First-principles data

hexagonal diamond Si (P63/mmc), +1.5% uniaxial strain along [11-20] by GGA-PBEsol (remark: doubtful: the gap is so narrow that the bands may be crossed or inverted) -> calculated bandgap energy 0.1 eV [experimental value: unstrained Si (4-layer polytype, P63/mmc): band gap 1.2 eV (optical transmission)]